First-principles data

Compound & Space group & Case & Functional & Result & experimental value \\
\hline
Zn$_{2}$Ni$_{4}$Y$_{2}$La & C2/m, #12 & - & DFT (r2SCAN) & lattice constant a 9.738 Å; lattice constant b 4.143 Å; lattice constant c 8.149 Å; density 6.955 g/cm³; mean distance to the nearest neighbour 2.562 Å; β of the conventional cell 97.77 ° & - \\
Ni$_{3}$CoSi$_{8}$ & Fmmm, #69 & - & DFT (r2SCAN) & lattice constant a 7.556 Å; lattice constant b 7.556 Å; lattice constant c 10.70 Å & - \\
Cu$_{2}$BaS$_{2}$ & I4/mmm, #139 & - & DFT (r2SCAN) & lattice constant a 3.888 Å; lattice constant c 12.63 Å & a = 3.91 Å \\
SnHf$_{4}$S$_{3}$Se$_{7}$ & P3m1, #156 & substitutional phosphorus on the selenium site (PSe) (site 1 of 7), 14.3% P substitution & r2SCAN+D3(BJ) & lattice constant a 3.718 Å; lattice constant c 30.05 Å; mean distance from the doped site to its 3 nearest neighbours 2.579 Å; change in volume per atom -2.224 % & - \\
Nb$_{2}$CuSb$_{3}$ & P$\bar{4}$m2, #115 & - & DFT (r2SCAN) & lattice constant a 3.764 Å; lattice constant c 8.394 Å; density 8.581 g/cm³; mean distance to the nearest neighbour 2.791 Å; mean distance from Nb to its 9 nearest neighbours 2.882 Å & - \\
Mo3S4 & R-3 & V substituting for Mo, 1 in 12 & DFT (r2SCAN) & lattice constant a 9.260 Å; lattice constant c 10.90 Å; mean distance from the doped site to its 10 nearest neighbours 2.646 Å; change in volume per atom -0.079 % & - \\
In7AlN8 & P3m1 & - & DFT (r2SCAN) & lattice constant a 3.493 Å; lattice constant c 22.68 Å & - \\
Al$_{3}$Cu$_{8}$Ru & P3m1, #156 & substitutional gold on the copper site (AuCu) (site 1 of 8), 3.12% Au substitution & DFT (r2SCAN) & lattice constant a 4.123 Å; lattice constant c 10.12 Å; mean distance from the doped site to its 14 nearest neighbours 2.761 Å; change in volume per atom 1.172 % & - \\
Ru$_{7}$Zr$_{4}$Si$_{6}$ & Im$\bar{3}$m, #229 & substitutional hafnium on the zirconium site (HfZr), 1 in every 8 substituted & DFT (r2SCAN) & lattice constant a 8.022 Å; mean distance from the doped site to its 12 nearest neighbours 2.850 Å; change in volume per atom -0.165 % & - \\
Ti3Te2Se2 & Pm & Br substituting for Se (site 2 of 4), 25% Br & DFT (r2SCAN) & lattice constant a 10.24 Å; lattice constant b 3.685 Å; lattice constant c 10.24 Å; mean distance from the doped site to its 4 nearest neighbours 2.732 Å; change in volume per atom 0.874 % & - \\
CdCuCsSe$_{2}$ & Cmme, #67 & - & DFT (r2SCAN) & lattice constant a 6.685 Å; lattice constant b 14.69 Å; lattice constant c 6.118 Å & - \\
corundum-type gallia & - & substitutional selenium on the gallium site (SeGa), 1 in every 16 substituted & hybrid DFT (HSE06) & lattice constant a 5.019 Å; lattice constant c 13.51 Å; mean distance from the doped site to its 6 nearest neighbours 2.248 Å; change in volume per atom 2.015 % & - \\
Cu$_{5}$Pd$_{6}$V & C2/m, #12 & substitutional platinum on the copper site (Pt$_\text{Cu}$) (site 3 of 3), 1 in every 15 substituted & DFT (r2SCAN) & lattice constant a 3.924 Å; lattice constant b 11.73 Å; lattice constant c 7.026 Å; mean distance from the doped site to its 12 nearest neighbours 2.717 Å; change in volume per atom 1.003 % & - \\
KAuC2 & P4/mmm & Cd substituting for Au, 1 in 8 & DFT (r2SCAN) & lattice constant a 4.227 Å; lattice constant c 5.202 Å; mean distance from the doped site to its 2 nearest neighbours 2.009 Å; change in volume per atom -0.993 % & - \\
PtTa & Pmma, #51 & substitutional aluminum on the platinum site (AlPt), 1 in every 16 substituted & DFT (r2SCAN) & lattice constant a 4.642 Å; lattice constant b 2.782 Å; lattice constant c 5.018 Å; mean distance from the doped site to its 12 nearest neighbours 2.841 Å; change in volume per atom 0.030 % & - \\
CoIr$_{2}$Ti$_{4}$ & R$\bar{3}$m, #166 & - & DFT (r2SCAN) & lattice constant a 4.305 Å; lattice constant c 20.82 Å & - \\
Ga$_{6}$PAs$_{4}$Sb & Cm, #8 & substitutional lead on the gallium site (PbGa) (site 1 of 6), 1 in every 18 substituted & DFT (r2SCAN) & lattice constant a 15.05 Å; lattice constant b 4.075 Å; lattice constant c 9.718 Å; mean distance from the doped site to its 4 nearest neighbours 2.756 Å; change in volume per atom 2.467 % & - \\
Sc3In3Al2N8 & P3m1 & Zn substituting for Al (site 2 of 2), 1 in 4 & DFT (r2SCAN) & lattice constant a 6.891 Å; lattice constant c 5.375 Å; mean distance from the doped site to its 4 nearest neighbours 2.034 Å; change in volume per atom 0.938 % & - \\
ordered Cd$_{0.25}$Hg$_{0.75}$Te & R3m, #160 & - & DFT (r2SCAN) & lattice constant a 4.649 Å; lattice constant c 45.47 Å & - \\
chalcopyrite MgSiAs2 & I-42d & Sn substituting for As, 3.12% Sn & hybrid DFT (HSE06) & lattice constant a 5.938 Å; lattice constant c 10.73 Å; mean distance from the doped site to its 4 nearest neighbours 2.684 Å; change in volume per atom 0.952 % & - \\
Pt6AuSn & P4/mmm & - & DFT (r2SCAN) & lattice constant a 3.998 Å; lattice constant c 8.025 Å & - \\
FeNbY$_{2}$Si$_{2}$ & P$\bar{4}$m2, #115 & substitutional ruthenium on the iron site (RuFe), 1 in every 4 substituted & DFT (r2SCAN) & lattice constant a 3.959 Å; lattice constant c 7.535 Å; mean distance from the doped site to its 8 nearest neighbours 2.693 Å; change in volume per atom -0.029 % & - \\
CrGaB2O6 & R-3 & N substituting for O, 1 in 24 & DFT (r2SCAN) & lattice constant a 4.593 Å; lattice constant c 14.23 Å; mean distance from the doped site to its nearest neighbour 1.463 Å; change in volume per atom 0.146 % & - \\
TaS$_{2}$ (tantalum(IV) sulfide) & R$\bar{3}$m, #166 & substitutional bismuth on the sulfur site (BiS) (site 1 of 2), 1 in every 16 substituted & r2SCAN+D3(BJ) & lattice constant a 3.363 Å; lattice constant c 36.96 Å; mean distance from the doped site to its 3 nearest neighbours 2.946 Å; change in volume per atom 2.952 % & - \\
CuPd$_{8}$Si$_{2}$ & Immm, #71 & - & DFT (r2SCAN) & lattice constant a 3.961 Å; lattice constant b 6.903 Å; lattice constant c 11.55 Å; density 10.21 g/cm³; mean distance to the nearest neighbour 2.540 Å; shortest distance between two atoms 2.511 Å & - \\
D011 nickel trialuminide & - & substitutional iron on the aluminum site (FeAl) (3-fold site), 2.08% Fe substitution & DFT (PBEsol) & lattice constant a 6.581 Å; lattice constant b 7.294 Å; lattice constant c 4.759 Å; mean distance from the doped site to its 3 nearest neighbours 2.527 Å; change in volume per atom -0.580 % & - \\
CrTiC & P$\bar{6}$2m, #189 & - & DFT (r2SCAN) & lattice constant a 5.887 Å; lattice constant c 3.048 Å & - \\
V$_{3}$NbTa$_{4}$C$_{8}$ & Pmm2, #25 & substitutional germanium on the carbon site (Ge$_\text{C}$) (site 4 of 6), 1 in every 16 substituted & DFT (r2SCAN) & lattice constant a 3.152 Å; lattice constant b 8.786 Å; lattice constant c 6.259 Å; mean distance from the doped site to its 6 nearest neighbours 2.404 Å; change in volume per atom 4.027 % & - \\
ordered MoS$_{0.5}$SeTe$_{0.5}$ & - & two-dimensional crystal & hybrid DFT (HSE06) & lattice constant a 3.304 Å; lattice constant b 5.696 Å; height between the outermost atoms 3.565 Å & - \\
ScYAsTe & R3m, #160 & - & DFT (r2SCAN) & lattice constant a 4.040 Å; lattice constant c 21.19 Å; density 5.593 g/cm³; mean distance to the nearest neighbour 2.822 Å; shortest distance between two atoms 2.698 Å & - \\
Ga$_{5}$InP$_{6}$ & P2, #3 & - & DFT (r2SCAN) & lattice constant a 5.524 Å; lattice constant b 5.525 Å; lattice constant c 8.733 Å & - \\
TaMo3C2N2 & P-6m2 & P substituting for C, 1 in 8 & DFT (r2SCAN) & lattice constant a 2.941 Å; lattice constant c 11.44 Å; mean distance from the doped site to its 6 nearest neighbours 2.347 Å; change in volume per atom 2.985 % & - \\